r2SCAN meta-GGA predicts that MgCuIn4 (I4/mcm) has a D(E) averaged from about 0.4 eV below to about 0.4 eV above E_F of 0.277 states/eV per atom.
HSE06 hybrid DFT predicts that a (001)-oriented film of GeNbSc (film thickness ~7 Å, plane indexed on the ordered lattice, As replacing the outermost Sc atoms) has a D(E) averaged from about 0.2 eV below to about 0.2 eV above E_F of 0.230 states/eV per atom.
r2SCAN+D3(BJ) gives a (112̄0)-oriented Mg₃Rh₄Ti surface (R3̄m, rhombohedral) (4.3 Å thick film) (remark: doubtful: it includes the strain energy of another functional's geometry) a surface energy per unit area of 2.13 J/m2.
GGA-PBEsol predicts that a (100)-oriented film of Au₂PbY₂ (~8 Å thick, outermost Au replaced by Cd) has a mean nearest-neighbour distance of 2.950 Å, a thickness d from the bottommost to the topmost atom of 6.689 Å and a minimum distance d_min from a substitution site to any atom in the rest of the slab of 3.001 Å.
DFT-LDA gives Pt8Au (I4/mmm) a D(E) averaged from about 0.4 eV below to about 0.4 eV above E_F of 1.501 states/eV per atom.
B3LYP gives Te_Se (site 2 of 5) in Cd₄S₃Se₅Zn₄ (P3m1, trigonal) (sublattice concentration 1/15) a calculated max. energy gap near E_F of 1.761 eV and a calculated electronic gap between occupied and empty levels of 1.761 eV.
MACE-MPA-0 (machine-learned potential) predicts that a (110)-oriented LaMgSi₂ surface (I4₁/amd, tetragonal) (7.6 Å thick film) has a surface energy per unit area of 1.01 J/m2.
r2SCAN meta-GGA gives chalcopyrite MgSiAs2 (I-42d) an a-axis lattice constant of 5.916 Å and a lattice parameter c of 10.69 Å. Experiment gives it a = 5.908, c = 10.6 Å.
r2SCAN+rVV10 gives a (010)-oriented Al₆Co₅Fe surface (Cmmm, orthorhombic) (6.0 Å thick film) a work function Φ of 4.83 eV.
r2SCAN+D3(BJ) predicts that ordered SnS₁.₅Se₀.₅ (Cm, monoclinic) has an a-axis lattice constant of 13.66 Å, a lattice parameter b of 3.702 Å, a lattice parameter c of 6.404 Å, a density ρ of 4.788 g cm⁻³, a mean nearest-neighbour distance of 2.592 Å and a conventional unit cell angle β of 117.9 degrees.
PBEsol+SOC gives AgAl₂Ti (I4̄m2, tetragonal) a compression modulus of 114 GPa.
GGA-PBEsol gives the (110) surface of RhNi4 (I4/m) (11.9 Å film) a net magnetic moment μ of 0.69 μ_B/atom.